* SrLi<sub>2</sub>Si<sub>2</sub> (I4/mmm, tetragonal): r2SCAN+D4 (remark: doubtful: it includes the strain energy of another functional's geometry) formation energy -0.35 eV/atom
* GeSiO4 (F-43m): r2SCAN volume 18.7 Å³/atom
* AlBNAs (P-6m2, hexagonal), on the lattice of AlBNP: HSE06 computed band gap 0.85 eV
* ordered ZnSe<sub>0.25</sub>Te<sub>0.75</sub> (P-4m2, tetragonal): PET-OMAD-S (machine-learned potential) volume 26.5 Å³/atom
* Al2PAs (P-4m2): PBE formation energy -0.55 eV/atom
* Cd<sub>2</sub>PI (R3m, rhombohedral), +1% uniaxial strain along [1-100]: PBEsol lattice constant a 4.367 Å, lattice constant c 22.58 Å, density 5.152 g/cm³, mean distance to the nearest neighbour 2.587 Å, shortest distance from P to its first shell of neighbours 2.437 Å, longest distance from P to its first shell of neighbours 2.517 Å
* VTaC<sub>2</sub> (I4<sub>1</sub>/amd, tetragonal), +2% uniaxial strain along [100]: PET-OMat-S (machine-learned potential) energy relative to the unstrained cell 6.379 meV/atom, uniaxial stress, positive in tension 9.721 GPa
* Pb2ZrHfO6 (R3m): RPBE (remark: doubtful) hole mass (harmonic mean over directions) 1.843 m_e
* L12 Fe<sub>3</sub>Pd (Pm-3m, cubic), at 3 GPa, started as P4/mmm: PBE density 8.943 g/cm³, mean distance to the nearest neighbour 2.620 Å, shortest distance from Pd to another atom 2.620 Å
* cubic SrTiO<sub>3</sub> (Pm-3m, cubic), +1% biaxial strain in the (001) plane: PBEsol energy relative to the unstrained cell 2.576 meV/atom, mean in-plane stress, positive in tension 3.708 GPa
* ordered In<sub>0.5</sub>Al<sub>0.5</sub>P<sub>0.5</sub>Sb<sub>0.5</sub> (R3m, rhombohedral), +1.5% biaxial strain in the (0001) plane: PBE strain normal to the (0001) plane -0.779 %
* BaSe (Fm-3m, cubic), on the lattice of BaTe: r2SCAN shear modulus (Hill average) 14.52 GPa, Young's modulus (Hill average) 33.18 GPa, elastic constant C11 30.69 GPa, elastic constant C12 7.89 GPa, elastic constant C44 17.06 GPa
* LiNbO<sub>3</sub> (P4/mbm, tetragonal): PBE formation energy -2.51 eV/atom; vs experimental value: LiNbO3 (rhombohedral, R3c): formation enthalpy -1342 kJ/mol (powder, 298 K, oxide melt solution calorimetry with thermochemical cycle)
* zinc-blende CdS (F-43m), +1% uniaxial strain along [001]: PBE+D3 volume 25.6 Å³/atom; vs experimental value: unstrained CdS (F-43m): volume 24.81 Å³/atom (diffraction)
* Sr<sub>2</sub>NiNbO<sub>6</sub> (Fm-3m, cubic): PBE+U lattice constant a 7.978 Å
* LaBiAl2O6 (R32): PBE volume 11.2 Å³/atom
* NiAl2 (I4/mmm), +1% biaxial strain in the (001) plane: PBEsol volume 13.3 Å³/atom
* wurtzite BN, -2.4% uniaxial strain along [1-100]: revPBE hole mass (harmonic mean over directions) 0.688 m_e, energy relative to the unstrained cell 10.13 meV/atom, uniaxial stress, positive in tension -22.68 GPa
* cubic perovskite PbTiO<sub>3</sub>: PBEsol hole mass (harmonic mean over directions) 0.410 m_e
* BaZnC<sub>2</sub>O<sub>6</sub> (R-3m, rhombohedral): PBEsol+D3(BJ) hole mass (harmonic mean over directions) 1.742 m_e
* PbGe<sub>3</sub>O<sub>8</sub> (Cmmm, orthorhombic): revPBE lowest optical phonon at the zone centre (negative if imaginary) 60.99 cm⁻¹
* SrZrO<sub>3</sub> (Pnma, orthorhombic): PBEsol density 5.493 g/cm³, mean distance to the nearest neighbour 2.176 Å, lattice constant a 5.821 Å, lattice constant b 8.172 Å, lattice constant c 5.766 Å, shortest distance from Zr to another atom 2.094 Å; vs experimental value: density 5.52 g/cm³ (theoretical (X-ray) density, alternative report), a = 4.101 Å (perovskite, on the paper's own axes)
* TiSiO<sub>4</sub> (P-6m2, hexagonal), +1% uniaxial strain along [1-100]: PET-OMAD-S (machine-learned potential) lowest optical phonon at the zone centre (negative if imaginary) 10.03 cm⁻¹
* Cs<sub>2</sub>AgBiCl<sub>6</sub> double perovskite: MACE-MPA-0 (machine-learned potential) volume 33.3 Å³/atom; vs experimental value: volume 31.43 Å³/atom (293 K, diffraction)